DFT results

Ba3Ho2Cu2PtO10 in C2/m, #12 by HSE06 (remark: 4f levels left out) => calculated lowest direct bandgap 3.51 eV, calculated band gap including spin-orbit coupling 3.43 eV
La2P3N7 in C2/c, #15 by HSE06 => calculated lowest direct bandgap 4.20 eV, calculated band gap including spin-orbit coupling 3.96 eV
Cs3HfF7 in Cm, #8 by HSE06 => calculated lowest direct bandgap 7.65 eV, calculated band gap including spin-orbit coupling 7.60 eV, calculated SOC-corrected minimum direct gap 7.65 eV
SrGa2S4 in Cccm, #66 by HSE06 => calculated lowest direct bandgap 3.94 eV, calculated band gap including spin-orbit coupling 3.86 eV [expt.: SrGa2S4 (orthorhombic layered, Fddd): band gap 3.93 eV (powder, UV-vis-NIR diffuse reflectance)]
Rb3MnBr5 in I4/mcm, #140 by HSE06 => calculated lowest direct bandgap 4.95 eV
RbCuWS4 in P2_1/m, #11 by HSE06 => calculated lowest direct bandgap 2.47 eV, calculated band gap including spin-orbit coupling 2.22 eV, calculated SOC-corrected minimum direct gap 2.46 eV
RbAgI4 in C2/m, #12 by HSE06 => calculated lowest direct bandgap 2.06 eV, calculated band gap including spin-orbit coupling 1.85 eV, calculated SOC-corrected minimum direct gap 1.92 eV
CuCo3(PO4)4 in Pm by HSE06 => calculated lowest direct bandgap 1.67 eV
CaYAl3O7 in Cmm2 by HSE06 => calculated lowest direct bandgap 6.12 eV, calculated band gap including spin-orbit coupling 5.94 eV
CsMnPO3F3 in C222_1, #20 by HSE06 => calculated lowest direct bandgap 3.17 eV
RbAg2SbS4 in P3221 by HSE06 => calculated lowest direct bandgap 1.85 eV, calculated band gap including spin-orbit coupling 1.72 eV, calculated SOC-corrected minimum direct gap 1.84 eV
FrUCl6 in R-3m, #166 by HSE06 => calculated lowest direct bandgap 3.67 eV
Ag5(PO4)Se in P4/nmm, #129 by HSE06 => calculated lowest direct bandgap 1.71 eV, calculated band gap including spin-orbit coupling 1.34 eV
EuSbO2Br in Cmcm, #63 by HSE06 => calculated lowest direct bandgap 2.34 eV
Na4Cu(P3O9)2·4H2O in P-1, #2 by HSE06 => calculated lowest direct bandgap 4.80 eV
CuNiFe4O8 in C2/m by HSE06 => calculated lowest direct bandgap 2.48 eV
Ba2B5O9(OH) in P2_1/c, #14 by HSE06 => calculated lowest direct bandgap 6.60 eV, calculated band gap including spin-orbit coupling 6.59 eV
Rb2Hg2Te2Se in C2/m by HSE06 => calculated lowest direct bandgap 1.37 eV, calculated band gap including spin-orbit coupling 0.91 eV, calculated SOC-corrected minimum direct gap 1.18 eV
FeTeS in Pmn2_1, #31 by HSE06 => calculated lowest direct bandgap 1.86 eV, calculated band gap including spin-orbit coupling 1.14 eV, calculated SOC-corrected minimum direct gap 1.83 eV
RbAg2Hg2F7 in Immm, #71 by r2SCAN => calculated lowest direct bandgap 0.92 eV, calculated band gap including spin-orbit coupling 0.09 eV
KBaUS4 in I4mm, #107 by HSE06 => calculated lowest direct bandgap 2.12 eV
Rb3CaF6 in P-1, #2 by r2SCAN => calculated lowest direct bandgap 0.95 eV
CdSb2F12 in P-1 by r2SCAN+rVV10 => calculated lowest direct bandgap 5.05 eV, calculated band gap including spin-orbit coupling 5.02 eV
Rb2CrNpSe4 in P2/m by HSE06 => calculated lowest direct bandgap 0.42 eV